Simulation summary

Within DFT-PBEsol, Sr₃GeH₂ [Cmcm, No. 63] (remark: doubtful: the gap is so narrow that the bands may be inverted) is found to have an electron effective mass of 0.14 mₑ.

Within RS-DDH, Ba₂Sc₂O₅ [Pbam, No. 55] is found to have a threshold energy for strong absorption (10 per micrometer) of 6.063 eV, a reflectivity at 589 nm of 10.38 %, a refractive index at 589 nm of 1.951, an imaginary part of the refractive index at 589 nm of 0.000, a refractive index at 193 nm of 2.528 and an imaginary part of the refractive index at 193 nm of 0.202.

BaCu₃O₄ [Cmmm, No. 65] (+0.75% [001] uniaxial strain) was studied in MACE-MPA-0 (machine-learned potential), where its strain energy equals 0.174 meV atom⁻¹ and its σ (uniaxial, tension positive) equals 0.478 GPa.

GaNbCN [P-6m2] was studied in PET-MAD-S 1.6 (machine-learned potential), where its enthalpy of formation equals -0.27 eV per atom.

Within SevenNet-l3i5 (machine-learned potential), Be₂HgZn₂Se₅ [R3m, No. 160] (remark: without LO-TO splitting) is found to have a highest optical phonon frequency at Γ of 514 1/cm.

Sr₄PbS₅ [I4/mmm, No. 139] was studied in DFT-PBEsol, where its volume per atom equals 26.5 Å3/atom.

LiErNiSn [F-43m, No. 216] was studied in DFT (r2SCAN), where its largest atomic spin magnetic moment equals 2.870 Bohr magnetons.

Co2FeSi [Fm-3m] (+1.8% shear strain between [001] and [110]) was studied in optPBE-vdW, where its mean Fermi velocity ⟨vF⟩ equals 2.080 10⁵ m/s, its spin polarisation of the electronic states near the Fermi level equals -69.19 %, its largest atomic spin magnetic moment equals 2.728 Bohr magnetons, its strain energy equals 1.396 meV atom⁻¹ and its stress in shear equals 2.187 GPa. As measured, unstrained Co2FeSi (L2_1 full Heusler, Fm-3m) has an ordered moment of 2.6 μB (for Fe, 300 K, XMCD at L2).

Within hybrid DFT (HSE06), FeCoIn [I4mm, No. 107] is found to have a theoretical energy gap of 0.00 eV.

C5H6O2 [P21/c] was studied in HSE06+D3(BJ) (remark: doubtful: the cell isn't fully relaxed), where its frequency of the lowest Γ-point optical mode (negative values denote imaginary frequencies) equals 22.69 1/cm.

2H-NbSe₂ was studied in GFN1-xTB (tight binding), where its average DOS within approximately ±0.2 eV of the Fermi level equals 1.508 states/eV per atom.

Within DFT-PBEsol, wurtzite HgS is found to have a Debye characteristic temperature from elastic data of 141.5 K. In the lab, HgS (phase not stated) shows a Debye temperature of 152 K (calorimetric, extrapolated to 0 K).

NaGaCl₃Br [Cm, No. 8] (-2.4% [010] uniaxial strain) was studied in GW (G₀W₀@HSE06), where its theoretical energy gap equals 7.22 eV.

MnNi6Sn [P4/mmm] was studied in SevenNet-l3i5 (machine-learned potential), where its C44 equals 90.35 GPa, its Poisson's ratio (Voigt–Reuss–Hill average) equals 0.334, its polycrystalline P-wave velocity equals 5.297 km/s, its isotropic aggregate VS equals 2.644 km/s and its Debye characteristic temperature from elastic data equals 385.9 K.

Ag₈Ga [I4/mmm, No. 139] was studied in MACE-MPA-0 (machine-learned potential), where its bulk modulus B equals 77 GPa.

K₂AgRhCl₆ [Fm-3m, No. 225] was studied in OFR2, where its electron effective mass equals 0.44 mₑ.

Within DFT-PBEsol, Na₂ZnSnSSe₃ [Cm, No. 8] is found to have a Voigt–Reuss–Hill shear modulus of 10.95 GPa, a VRH Young's modulus of 29.66 GPa, a Poisson's ratio (Voigt–Reuss–Hill average) of 0.354, a polycrystalline P-wave velocity of 3.406 km/s and an isotropic aggregate VS of 1.620 km/s.

Ba₂Mg₆Si₂Ge [Cm, No. 8] was studied in DFT (r2SCAN), where its average DOS within approximately ±0.4 eV of the Fermi level equals 0.359 states/eV per atom and its ΔE relative to the Amm2 configuration equals 0.011 meV atom⁻¹.

AcAgSO6 [P312] was studied in MACE-MPA-0 (machine-learned potential), where its bulk modulus B equals 101 GPa.

Within DFT-PBEsol, BeZn₂Te₃ [Cmc2₁, No. 36] is found to have a median energy of optical excitations of 4.506 eV.

Pb₅Sn₂Se₇ [Immm, No. 71] (Immm ordering, 29% unlike pairs) was studied in PET-OMAD-S (machine-learned potential), where its relative energy taking the Immm atomic ordering with 43% unlike-species pairs as zero equals 0.554 meV atom⁻¹.

Within hybrid DFT (HSE06), TiAg₂Al [P4/mmm, No. 123] is found to have a volume per atom of 16.8 Å3/atom.

CsKWBr₆ [F-43m, No. 216] was studied in DFT-PBEsol (remark: doubtful: a missing or small moment may come from starting with too little spin, or none), where its enthalpy of formation equals -1.18 eV per atom.

Within vdW-DF-cx, Mg₃LaHf₂ [P4/mmm, No. 123] is found to have a theoretical energy gap of 0.00 eV.

Hf3Ru4Zn [R-3m] was studied in DFT-PBEsol, where its volume per atom equals 15.7 Å3/atom.

Within MACE-MPA-0 (machine-learned potential), Ta₂NiAs [P2₁/m, No. 11] (biaxially strained by +2% in the (100) plane, cell otherwise fixed) is found to have a strain energy of 18.70 meV atom⁻¹ and an avg. in-plane stress (+ = tension) of 9.245 GPa.

Within DFT (r2SCAN), PdAu₄ [Immm, No. 71] is found to have an average DOS within approximately ±0.2 eV of the Fermi level of 0.284 states/eV per atom, a Voigt–Reuss–Hill shear modulus of 21.12 GPa, a VRH Young's modulus of 60.66 GPa, a Poisson's ratio (Voigt–Reuss–Hill average) of 0.436, a polycrystalline P-wave velocity of 3.265 km/s and an isotropic aggregate VS of 1.099 km/s.

La₆GeTe₃S₂ [C2/m, No. 12] was studied in DFT (LDA), where its average DOS within approximately ±0.4 eV of the Fermi level equals 0.429 states/eV per atom.

C₆H₆S₆ [P2₁/c, No. 14] (ε = +2.4% along [010], all other strain components zero) was studied in r2SCAN+D4, where its electron effective mass equals 1.64 mₑ.

CdHg₃Te₄ [R3m, No. 160] was studied in DFT (r2SCAN), where its Voigt–Reuss–Hill shear modulus equals 13.72 GPa, its VRH Young's modulus equals 36.95 GPa, its C11 equals 62.82 GPa, its C12 equals 31.14 GPa, its C13 equals 26.65 GPa and its C33 equals 66.74 GPa.

Co [Pm-3n] was studied in DFT-PBEsol, where its total magnetic moment per atom equals 1.68 Bohr magnetons per atom. Experiment gives Co (P63/mmc) a saturation moment per atom of 1.72 μB (single crystal, Magnetization curves down to 2.4 K).

Within TASK, KCaHgSb [P-43m] (on the lattice of KBaHgSb) (remark: doubtful) is found to have a reciprocal of the direction-averaged inverse hole effective mass of 1.320 mₑ.